First-principles data

MgZnS2 (P-4m2), -0.75% biaxial strain in the (001) plane | SevenNet-l3i5 (machine-learned potential) | mean atomic volume: 21.5 Å³/atom
VIr4Ge3 (I4/mmm) | PET-OMat-S (machine-learned potential) | mean atomic volume: 14.7 Å³/atom
Ga6AlN2As5 (Cm) | PET-OMAD-S (machine-learned potential) | mean atomic volume: 18.8 Å³/atom
SnCdLi₂S₄ (I4̄2m, #121) | vdW-DF3-opt2 | mean atomic volume: 22.4 Å³/atom; vs expt.: SnCdLi2S4 (Pmn21): volume = 22.48 Å³/atom (296 K, diffraction)
Ir₅FeV₄ (P4/mmm, #123) | TPSS | mean atomic volume: 13.6 Å³/atom
AlB2-type TiB₂ | r2SCAN | mean atomic volume: 8.5 Å³/atom; vs expt.: volume = 8.59 Å³/atom (diffraction)
LaY3Ag2 (P4/mmm), +1.2% uniaxial strain along [110] | SevenNet-l3i5 (machine-learned potential) | mean atomic volume: 28.2 Å³/atom
TiHf₂O₅ (Cmc2₁, #36), pressurized to 6 GPa | HSE06 | mean atomic volume: 13.3 Å³/atom
AlNiLa (P6̄2m, #189) | PBEsol | mean atomic volume: 19.3 Å³/atom
Ni₂CoFe₅ (I4/mmm, #139), biaxial ε∥ = +1%, (001) plane | PBEsol | mean atomic volume: 11.0 Å³/atom
ZrTa2Mo2C5 (C2/m) | PET-OMat-S (machine-learned potential) | mean atomic volume: 11.3 Å³/atom
PbCuLa (P6₃mc, #186) | r2SCAN | mean atomic volume: 25.5 Å³/atom